HSE06 gives Fe2O3 (diiron trioxide) (#24) an average volume per atom of 10.9 A^3/atom. In experiments on Fe2O3 (R-3c), the volume is 10.06 Å³/atom (diffraction).
r2SCAN gives Rb2BaI4 (I-42d) an average volume per atom of 45.0 A^3/atom.
r2SCAN with spin-orbit coupling predicts that BaPbSn (#10) has an E_inv (r2SCAN, negative for inverted bands) of -1.89 eV.
r2SCAN+rVV10 gives CuCo2Se3 (#10) a formation energy from the elements of -0.24 eV per atom.